At the PET-OMat-S (machine-learned potential) level, YRu2GeSi in I4mm, No. 107 (+1% equibiaxial strain in (001)) shows an atomic volume of 17 Å³ per atom.

At the MACE-MPA-0 (machine-learned potential) level, MgPt6Ga in P4/mmm shows an atomic volume of 15 Å³ per atom.

At the DFT-r2SCAN level, sodium hydrogen sulfide (NaHS) in R3m, No. 160 shows an atomic volume of 17 Å³ per atom.

At the r2SCAN+D3(BJ) level, WMo3Se8 in P-6m2, No. 187 shows an atomic volume of 20 Å³ per atom.

According to r2SCAN+D3(BJ)-ATM, Cu2CdSiS2Te2 in C2, No. 5 (-2% uniaxial deformation along [001]) has an atomic volume of 23 Å³ per atom.

According to SG4, TaNbWCu3 in Pm has an atomic volume of 14 Å³ per atom.

According to mBEEF, BaIrNiCu in R3m, No. 160 has an atomic volume of 21 Å³ per atom.

According to DFT-PBEsol, Au2TiAl in P4/mmm has an atomic volume of 16 Å³ per atom.

At the PET-OMAD-S (machine-learned potential) level, Li3In in Fm-3m, No. 225 (at p = 3 GPa) shows an atomic volume of 16 Å³ per atom.

According to PET-OMat-S (machine-learned potential), YZn in Cmcm, No. 63 has an atomic volume of 23 Å³ per atom. In the lab, YZn (Pm-3m) shows a volume of 22.56 Å³/atom (diffraction).

According to DFT-r2SCAN, IrPtAl2 in Cmme, No. 67 has an atomic volume of 14 Å³ per atom.

At the DFT-HSE06 level, SnSiO4 in Pmmm, No. 47 shows an atomic volume of 10 Å³ per atom.

According to DFT-HSE06, Ga3AlN4 in R3m, No. 160 (-0.8% uniaxial deformation along [11-20]) has an atomic volume of 11 Å³ per atom.

According to EAM (force field), PtAu in R-3m, No. 166 has an atomic volume of 17 Å³ per atom.

At the vdW-DF-C09 level, CaSc2Te3 in P-3m1, No. 164 shows an atomic volume of 27 Å³ per atom.

According to optB88-vdW, RhCu in Pm-3m, No. 221 has an atomic volume of 13 Å³ per atom.

According to DFT-PBEsol, A15 trichromium silicide (-1% equibiaxial strain in (111)) has an atomic volume of 11 Å³ per atom. Experiment gives unstrained Cr3Si (Pm-3n) a volume of 11.81 Å³/atom (diffraction).

At the vdW-DF2 level, AlInGaBAs4 in Pm (at 6 GPa) shows an atomic volume of 22 Å³ per atom.

At the DFT-r2SCAN level, Si5C2Ge3 in R3m, No. 160 (at p = 6 GPa) shows an atomic volume of 16 Å³ per atom.

According to DFT (LDA), WMoSi2C4 in P3m1, No. 156 has an atomic volume of 11 Å³ per atom.

According to DFT-PBEsol, CsGeO6I in P312, No. 149 has an atomic volume of 17 Å³ per atom.

According to MS-B86bl, Cr3Si-type Ti3Pt (+1% equibiaxial strain in (111)) has an atomic volume of 16 Å³ per atom. In experiments on unstrained Ti3Pt (Pm-3n), the volume is 15.91 Å³/atom (diffraction).

At the PET-MAD-S 1.6 (machine-learned potential) level, Li2TlI3 in P-4m2, No. 115 (at p = 1 GPa) shows an atomic volume of 33 Å³ per atom.

At the DFT-PBEsol level, Cd2Hg2ZnSe5 in Cm, No. 8 (-1.5% equibiaxial strain in (001)) shows an atomic volume of 27 Å³ per atom.

At the DFT-HSE06 level, ZrAuZn in Amm2 shows an atomic volume of 18 Å³ per atom.

According to DFT-HSE06, Al2NP in P3m1 (at 5 GPa) has an atomic volume of 14 Å³ per atom.

At the DFT (LDA) level, fluorite-type platinum dialuminide in Fm-3m, No. 225 shows an atomic volume of 17 Å³ per atom. Experimentally, it has a volume of 17.20 Å³/atom (diffraction).

According to r2SCAN+D4+SOC, Cd2ZnSeTe2 in Imm2 has an atomic volume of 30 Å³ per atom.

At the DFT-r2SCAN level, MgCuGaSe3 in Cm, No. 8 shows an atomic volume of 23 Å³ per atom.

According to AM05, NaK3S2 in P-4m2, No. 115 has an atomic volume of 31 Å³ per atom.

According to DFT-r2SCAN, NaLiMgCl4 in P2/m, No. 10 has an atomic volume of 22 Å³ per atom.

At the PET-OMAD-S (machine-learned potential) level, MgBeSi2As4 in I-4 shows an atomic volume of 21 Å³ per atom.